At the PBEsol level, SrNi3O4 in P4/mmm (remark: doubtful) shows a mean atomic volume of 12.8 Å^3/atom.
According to PBEsol, B<sub>2</sub>GeMgN<sub>4</sub> in I-42m has a mean atomic volume of 8.5 Å^3/atom.
At the PBEsol level, GdHS in P4/nmm shows a mean atomic volume of 15.2 Å^3/atom.
According to PBEsol, C<sub>3</sub>GeSi in Imm2 has a mean atomic volume of 9.9 Å^3/atom.
At the vdW-DF-C09 level, Ba<sub>2</sub>GaO<sub>6</sub>Ta in Fm-3m shows a mean atomic volume of 13.1 Å^3/atom.
According to r2SCAN, AlCo<sub>2</sub>Ta in Fm-3m has a mean atomic volume of 13.0 Å^3/atom.
According to r2SCAN, In<sub>7</sub>Pt<sub>4</sub>Rh<sub>2</sub>Sn in Pm has a mean atomic volume of 20.8 Å^3/atom.
According to rev-vdW-DF2, GeS in F-43m has a mean atomic volume of 27.8 Å^3/atom. Measurements on GeS (Pnma) find a volume of 20.48 Å³/atom (diffraction).
According to PBEsol, Al<sub>3</sub>Ga<sub>3</sub>S<sub>6</sub>Se<sub>2</sub>Te in Cm has a mean atomic volume of 23.1 Å^3/atom.
At the r2SCAN level, Be<sub>2</sub>Te<sub>5</sub>Zn<sub>3</sub> in R3m shows a mean atomic volume of 26.2 Å^3/atom.
At the r2SCAN+SOC level, AuTl in Pnma shows a mean atomic volume of 23.4 Å^3/atom.
At the rev-vdW-DF2 level, SSb<sub>2</sub>Se<sub>2</sub> in R3m shows a mean atomic volume of 26.1 Å^3/atom.
At the MACE-MPA-0 (machine-learned potential) level, OsV<sub>2</sub> in P-3m1 shows a mean atomic volume of 13.7 Å^3/atom.
At the WC level, Cl<sub>4</sub>GeRb<sub>2</sub> in C2/m shows a mean atomic volume of 29.0 Å^3/atom.
At the HSE06+D3 level, C12H9NOS2 in P21/c (at 2 GPa) shows a mean atomic volume of 9.7 Å^3/atom. In experiments on C12H9NOS2 (P21/c) at ambient pressure, the volume is 11.04 Å³/atom (100 K, diffraction).
At the HSE06+D3(BJ) level, C<sub>2</sub>H<sub>3</sub>AuClN in P2<sub>1</sub>/m (at p = 0.5 GPa) shows a mean atomic volume of 13.6 Å^3/atom.
According to PET-OMAD-S (machine-learned potential), MgPb<sub>3</sub>SnTe<sub>5</sub> in R3m (under uniaxial strain of -3% in the [11-20] direction) has a mean atomic volume of 31.1 Å^3/atom.
At the LC-ωPBE level, Be<sub>3</sub>HgS<sub>4</sub> in P-43m shows a mean atomic volume of 16.6 Å^3/atom.
According to r2SCAN, CrCoPt6 in P4mm (-1% biaxial strain in the (001) plane) has a mean atomic volume of 14.5 Å^3/atom.
At the PBEsol level, MoSi<sub>2</sub>V<sub>5</sub> in P-4m2 shows a mean atomic volume of 13.0 Å^3/atom.
According to PBEsol, AlCoTi in P-62m has a mean atomic volume of 13.3 Å^3/atom.
At the OFR2 level, Ca3Sn2O7 in I4/mmm shows a mean atomic volume of 13.3 Å^3/atom.
At the PET-OMat-S (machine-learned potential) level, CaCl<sub>6</sub>CsSb in P312 shows a mean atomic volume of 37.9 Å^3/atom.
At the PET-OMat-S (machine-learned potential) level, InSc<sub>2</sub>Se in P6<sub>3</sub>/mmc shows a mean atomic volume of 22.8 Å^3/atom.
According to r2SCAN+SOC, cubic perovskite SrTaO3 in Pm-3m (+4.5% biaxial strain in the (110) plane) has a mean atomic volume of 13.8 Å^3/atom.
At the r2SCAN level, CV<sub>2</sub>Zr in Cmcm (-1.2% biaxial strain parallel to (010)) shows a mean atomic volume of 12.7 Å^3/atom.
At the CHGNet 0.3.0 (machine-learned potential) level, Ge<sub>3</sub>Mg<sub>2</sub>S<sub>6</sub>Zn in P2/m (at p = 3 GPa) shows a mean atomic volume of 17.9 Å^3/atom.
According to MS0, PbS<sub>5</sub>Zn<sub>4</sub> in I-4m2 has a mean atomic volume of 22.3 Å^3/atom.
At the BEEF-vdW level, C<sub>2</sub>Hf<sub>3</sub>Pb in P6<sub>3</sub>/mmc shows a mean atomic volume of 16.3 Å^3/atom.
At the r2SCAN level, PtW<sub>8</sub> in I4/mmm (at p = 12 GPa) shows a mean atomic volume of 15.4 Å^3/atom.
At the PBEsol level, BaCuSe<sub>3</sub>Sn in P2<sub>1</sub>/m shows a mean atomic volume of 26.2 Å^3/atom.
According to vdW-DF-cx, C<sub>2</sub>H<sub>6</sub>Br<sub>5</sub>SeTa in Cmc2<sub>1</sub> (at p = 2 GPa) has a mean atomic volume of 17.0 Å^3/atom.